Simulation summary

The (112) face of Mg6BaSi2 (No. 123) was studied in r2SCAN meta-GGA, where its E_vac − EF equals 3.70 eV.

Within r2SCAN meta-GGA, Hf2MgN (No. 63) is found to have a net spin moment of 0.00 μ_B/atom.

Within HSE06 hybrid DFT, FeB2 (Pnma) is found to have a calculated E_gap of 1.18 eV.

TaSbO4 (No. 52) was studied in HSE06 hybrid DFT, where its calculated E_gap equals 4.18 eV. Experiment gives TaSbO4 (Pna21) a band gap of 3.7 eV (powder, diffuse reflectance).